{"formula": "Ta2AlC MAX phase", "xc": "BEEF-vdW", "remark": "without LO-TO splitting", "highest zone-center phonon frequency [cm-1]": 658}
{"formula": "cobaltosic oxide", "sg": "Fd-3m", "xc": "LAK", "elastic constant C33 [GPa]": 302, "elastic constant C44 [GPa]": 120, "elastic constant C66 [GPa]": 120}
{"formula": "nickel(II) niobate", "sg": "Pbcn", "xc": "vdW-DF-cx", "lattice constant a [Å]": 13.949, "lattice constant b [Å]": 5.661, "lattice constant c [Å]": 5.007, "experiment": "a = 14.032, b = 5.687, c = 5.033 Å (diffraction, on the paper's own axes)"}
{"formula": "zinc tungsten oxide", "sg": "P2/c", "xc": "optB86b-vdW", "calculated band gap [eV]": 2.85}
{"formula": "zinc-blende cadmium(II) telluride", "xc": "DFT-r2SCAN", "static dielectric constant": 10.7, "experiment": "static permittivity 10.2 (zincblende, 300 K)"}
{"formula": "diplatinum silicide", "sg": "I4/mmm", "xc": "B3LYP", "volume [Å³/atom]": 16.0, "experiment": "volume 15.49 Å³/atom (diffraction)"}
{"formula": "chalcopyrite AgAlS2", "sg": "I-42d", "xc": "DFT-r2SCAN", "formation energy [eV/atom]": -0.92}
{"formula": "cubic rubidium tetrahydridoborate", "sg": "F-43m", "xc": "r2SCANh", "lattice constant a [Å]": 6.931}
{"formula": "caesium manganese bromide", "sg": "P63/mmc", "xc": "revTPSS", "isotropic shear modulus [GPa]": 5.51, "isotropic Young's modulus [GPa]": 14.2, "isotropic Poisson's ratio": 0.290, "elastic constant C11 [GPa]": 20.6, "elastic constant C12 [GPa]": 6.3, "elastic constant C13 [GPa]": 3.5}
{"formula": "cubic caesium lead chloride", "sg": "Pm-3m", "xc": "DFT-HSE06", "isotropic shear modulus [GPa]": 9.86, "isotropic Young's modulus [GPa]": 25.9, "isotropic Poisson's ratio": 0.311, "elastic constant C11 [GPa]": 51.8, "elastic constant C12 [GPa]": 8.3, "elastic constant C13 [GPa]": 8.3, "experiment": "shear modulus 5.67 GPa (cubic perovskite, 323 K, Hill average of single-crystal constants, pulse ultrasonic elastic constants), Poisson's ratio 0.373 (cubic perovskite, 323 K, Hill average of single-crystal constants, pulse ultrasonic elastic constants)"}
{"formula": "Ba2YInTe5", "sg": "Cmc21", "xc": "r2SCAN0", "formation energy [eV/atom]": -1.71}
{"formula": "Ta4AlC3", "sg": "P63/mmc", "xc": "PBE+D3", "elastic constant C33 [GPa]": 394, "elastic constant C44 [GPa]": 190, "elastic constant C66 [GPa]": 151}
{"formula": "Sc5Pb3", "sg": "P63/mcm", "xc": "PET-OMat (a learned potential that was trained on PBE), at its own relaxed structure and not DFT's", "volume [Å³/atom]": 24.6, "experiment": "volume 23.90 Å³/atom (diffraction)"}
{"formula": "A15 Cr3Ir", "xc": "rVV10", "lattice constant a [Å]": 4.695, "experiment": "a = 4.668 Å (A15)"}
{"formula": "alpha-tristrontium phosphate", "sg": "R-3m", "xc": "DFT-PBEsol", "elastic constant C33 [GPa]": 198, "elastic constant C44 [GPa]": 45.0, "elastic constant C66 [GPa]": 44.3}
{"formula": "rutile manganous fluoride", "xc": "rev-vdW-DF2", "elastic constant C33 [GPa]": 155, "elastic constant C44 [GPa]": 25.8, "elastic constant C66 [GPa]": 65.7, "experiment": "C33 167.6 GPa (rutile, single crystal, resonance frequency), C44 30 GPa (rutile, single crystal, ultrasonic light diffraction), C66 69.4 GPa (rutile, single crystal, resonance frequency)"}
{"formula": "antiferroelectric orthorhombic lead hafnium oxide", "xc": "DFT-r2SCAN", "bulk modulus [GPa]": 140, "experiment": "bulk modulus 142 GPa (orthorhombic perovskite)"}
{"formula": "LiAlSi2O6", "sg": "C2/c", "xc": "r2SCANh", "isotropic shear modulus [GPa]": 87.1, "isotropic Young's modulus [GPa]": 219, "isotropic Poisson's ratio": 0.257, "elastic constant C11 [GPa]": 234, "elastic constant C12 [GPa]": 99.9, "elastic constant C13 [GPa]": 109, "experiment": "shear modulus 72 GPa (spodumene, single crystal, 298 K, isotropic average), Poisson's ratio 0.26 (spodumene, isotropic Voigt-Reuss-Hill average from single-crystal elastic constants); LiAlSi2O6 (keatite type, P41212): Young's modulus 118 GPa (ceramic)"}
{"formula": "Li2In2SiSe6", "sg": "Cc", "xc": "vdW-DF2", "lattice constant a [Å]": 13.178, "lattice constant b [Å]": 7.609, "lattice constant c [Å]": 13.148, "cell angle β [degrees]": 110.14, "experiment": "a = 12.621, b = 7.379, c = 12.58 Å (single crystal, 296 K, single-crystal diffraction, on the paper's own axes)"}
{"formula": "hcp elemental terbium", "sg": "P63/mmc", "xc": "r2SCANh", "remark": "4f moments left out", "spin moment of Tb [μB]": 0.40, "experiment": "ordered moment 9.5 μB (hcp, for Tb, neutron diffraction)"}
{"formula": "CaCuP2O7", "sg": "P21/c", "case": "r2SCAN-D4 optimized structure", "xc": "DFT-HSE06", "remark": "on the structure from r²SCAN+D4", "electronic permittivity": 2.85}
{"formula": "inverse spinel cupric ferrite", "sg": "Imma", "xc": "r2SCAN+D3", "remark": "D3 may have made this false", "formation energy [eV/atom]": -1.41, "experiment": "CuFe2O4 (phase not stated): formation enthalpy -231.35 kcal/mol, or -1.4332 eV/atom (298 K)"}
{"formula": "Sc3CrO6", "sg": "R-3", "xc": "r2SCANh", "formation energy [eV/atom]": -3.56}
{"formula": "CsYTe3O8", "sg": "R-3", "xc": "revPBE", "formation energy [eV/atom]": -1.54}
{"formula": "orthorhombic tritantalum pentanitride", "xc": "HSE06+D3", "calculated least direct gap [eV]": 2.50}
{"formula": "B1 ytterbium monoarsenide", "xc": "BEEF-vdW", "elastic constant C33 [GPa]": 128, "elastic constant C44 [GPa]": 14.1, "elastic constant C66 [GPa]": 14.1, "experiment": "C44 47 GPa (NaCl structure, single crystal, Brillouin scattering)"}
{"formula": "NaGe3P3", "sg": "Pmc21", "xc": "r2SCAN+D4", "lattice constant a [Å]": 3.619, "lattice constant b [Å]": 8.332, "lattice constant c [Å]": 10.374, "experiment": "a = 3.628, b = 8.407, c = 10.332 Å (93 K, diffraction, on the paper's own axes)"}
{"formula": "anti-ReO3 tricopper nitride", "xc": "r2SCANh", "formation energy [eV/atom]": 0.19, "experiment": "formation enthalpy 74.4 kJ/mol (D0_9, 298.15 K)"}
{"formula": "BaHo2ZnO5", "sg": "Pnma", "xc": "DFT-PBE", "volume [Å³/atom]": 14.0, "experiment": "volume 13.85 Å³/atom (diffraction)"}
{"formula": "1T-stannic selenide", "xc": "SCAN", "volume [Å³/atom]": 27.3, "experiment": "volume 25.73 Å³/atom (diffraction)"}
{"formula": "dilithium metasilicate", "sg": "Cmc21", "xc": "MS2", "lattice constant a [Å]": 9.338, "lattice constant b [Å]": 5.356, "lattice constant c [Å]": 4.660, "experiment": "a = 9.36, b = 5.395, c = 4.675 Å (diffraction, on the paper's own axes)"}
{"formula": "dodecacalcium hepta-aluminate", "sg": "I-4", "xc": "r2SCAN+D3", "calculated band gap [eV]": 2.27, "experiment": "Ca12Al14O33 (I-43d): band gap 7.0 eV (stoichiometric insulating C12A7, approximate)"}